First-principles data

[GGA-PBEsol] SnSi2CGe2 (space group I-4m2): cell parameter a = 3.687 Å, c-axis length = 16.63 Å, density = 4.879 g/cm^3, mean distance to the closest neighbouring atom = 2.241 Å
[r2SCAN+D4] rhombohedral BiSbSeTe₂ (space group R3m) (remark: doubtful: it includes the strain energy of another functional's geometry): heat of formation = -0.26 eV per atom
[rVV10] trigonal Ge₂V₂Te₅ (space group P3m1): density = 5.922 g/cm^3, mean distance to the closest neighbouring atom = 2.808 Å, cell parameter a = 4.054 Å, c-axis length = 34.87 Å
[GGA-PBE] greenockite (cadmium sulfide), (0001) in-plane biaxial strain of +0.75%: cell parameter a = 4.235 Å, c-axis length = 6.793 Å, density = 4.547 g/cm^3, mean distance to the closest neighbouring atom = 2.578 Å, minimum distance from S to its nearest neighbors = 2.578 Å, maximum distance from S to its first-shell neighbors = 2.580 Å [measured: unstrained CdS (P63mc): density = 4.82 g/cm³ (300 K); unstrained CdS (hexagonal, P63mc): a = 4.137 Å]
[GGA-PBEsol] InGa3O6 (space group Cm), at 1.5 GPa: maximum distance from Ga to its first-shell neighbors = 2.077 Å, relative volume variation = -6.477 %
[PBE0@PBE] monoclinic GaAsP₂Se₆ (space group P2₁), (100) in-plane biaxial strain of -1%: calculated Eg (direct) = 1.578 eV
[GW (G0W0 from PBE)] C (space group Fd-3m), -1.5% biaxial strain in the (001) plane: calculated Eg (direct) = 7.276 eV [measured: unstrained C (Fd-3m): smallest direct gap = 7.3 eV (ultraviolet reflectance with Kramers-Kronig analysis)]
[PW91] beta-cristobalite silica (space group I4̄2d), (001) in-plane biaxial strain of +1%: mean atomic volume = 15.8 Å³ per atom [measured: unstrained SiO2 (P3121): volume = 12.62 Å³/atom (diffraction)]
[rev-vdW-DF2] trigonal ReWSe₂Te₂ (space group P3m1): cell parameter a = 3.463 Å, c-axis length = 26.64 Å, density = 9.403 g/cm^3, mean distance to the closest neighbouring atom = 2.617 Å
[GLLB-SC] cubic BaZrO3 (space group Pm-3m), -2.4% uniaxial strain along [111]: calculated Eg (direct) = 6.119 eV [measured: unstrained BaZrO3 (cubic perovskite, Pm-3m): smallest direct gap = 4.89 eV (UV-visible transmittance)]
[PET-MAD-S 1.6 (machine-learned potential)] orthorhombic titanium cobalt palladium germanide Ti₃CoPd₂Ge₃ (space group Amm2), ε_[001] = +2%, uniaxial: energy relative to the unstrained structure = 2.903 meV atom⁻¹, uniaxial stress (+ tensile, − compressive) = 2.807 GPa
[PBE+U] hexagonal strontium ruthenium manganese oxide Sr₃RuMn₂O₉ (space group P6₃/mmc): highest spin moment of any atom = 3.420 Bohr magnetons
[PET-OMAD-S (machine-learned potential)] wurtzite magnesium oxide, (101̄0) in-plane biaxial strain of -1%: energy relative to the unstrained structure = 1.058 meV atom⁻¹, average in-plane stress (tensile positive) = -1.393 GPa
[DFT-LDA] orthorhombic intermetallic CuAl₄ (space group Ccce): mean atomic volume = 16.1 Å³ per atom
[GGA-PBEsol] orthorhombic nickel germanide, (001) in-plane biaxial strain of -2%: electronic density of states near the Fermi level (within about 0.2 eV) = 0.334 states/eV per atom, energy relative to the unstrained structure = 7.108 meV atom⁻¹, average in-plane stress (tensile positive) = -4.468 GPa
[DFT-LDA] rutile niobium dioxide: electronic density of states near the Fermi level (within about 0.2 eV) = 0.523 states/eV per atom
[GGA-PBE] tetragonal intermetallic Tb₇Ni₄Sn₁₃ (space group P4/m): cell parameter a = 11.23 Å, c-axis length = 4.478 Å
[GGA-PBEsol] tetragonal ordered Al₀.₅Ga₀.₅As (space group P4̄m2), (001) in-plane biaxial strain of -1.6%: energy relative to the unstrained structure = 4.318 meV atom⁻¹, average in-plane stress (tensile positive) = -1.879 GPa
[GGA-PBE] cubic SrTiO3 (space group Pm-3m), at 16 GPa (remark: doubtful): static relative permittivity = 155.2 [measured: SrTiO3 (cubic, Pm-3m) at ambient pressure: static permittivity = 310]
[RPBE] YCo2Si2 (space group I4/mmm): electronic density of states near the Fermi level (within about 0.2 eV) = 0.548 states/eV per atom
[DFT-LDA] AlIn3NSb3 (space group R3m): mean atomic volume = 26.4 Å³ per atom
[PET-OMat-S (machine-learned potential)] tetragonal ordered In₀.₅Ga₀.₅N (space group P4̄m2), ε_[100] = -2%, uniaxial: mean atomic volume = 13.7 Å³ per atom
[PET-OMat-S+D3(BJ) (machine-learned potential)] monoclinic ordered Cd₀.₇₅Hg₀.₂₅S₀.₇₅Se₀.₂₅ (space group Pm): heat of formation = -0.53 eV per atom
[GGA-PBE] orthorhombic ordered Hf₀.₂₅Ti₀.₇₅O₂ (space group Cmmm), (010) in-plane biaxial strain of +4.5%: cell parameter a = 6.920 Å, lattice constant b = 6.574 Å, c-axis length = 6.351 Å, density = 5.173 g/cm^3, mean distance to the closest neighbouring atom = 2.022 Å, minimum distance from Hf to its nearest neighbors = 2.074 Å
[HSE] Bi₂Se₃ (bismuth selenide), two-dimensional crystal, biaxially strained in plane by +3%: calculated band gap = 1.16 eV
[GGA-PBE] HgGaSe2 (space group I-42m): mean atomic volume = 25.9 Å³ per atom
[DFT-LDA] orthorhombic intermetallic Ag₅PdSn₂ (space group Pmm2): mean atomic volume = 17.3 Å³ per atom
[GGA-PBE] HfVO4 (space group I-4m2): electronic density of states near the Fermi level (within about 0.2 eV) = 0.581 states/eV per atom, spin polarisation in the vicinity of the Fermi level = 98.59 %, highest spin moment of any atom = 1.030 Bohr magnetons
[GGA-PBEsol] YRu3GaBi (space group P-6m2) (remark: doubtful): spin polarisation in the vicinity of the Fermi level = -11.99 %
[GGA-PBEsol] hexagonal gadolinium copper antimonide GdCuSb (space group P6₃/mmc): calculated band gap = 0.00 eV
[LAK] ZrPtAs2Cl2 (space group P2/m): calculated band gap = 0.00 eV
[GGA-PBE] δ-SnAu (space group P6₃/mmc), ε_[11̄00] = -2%, uniaxial: average transverse strain = 0.871 %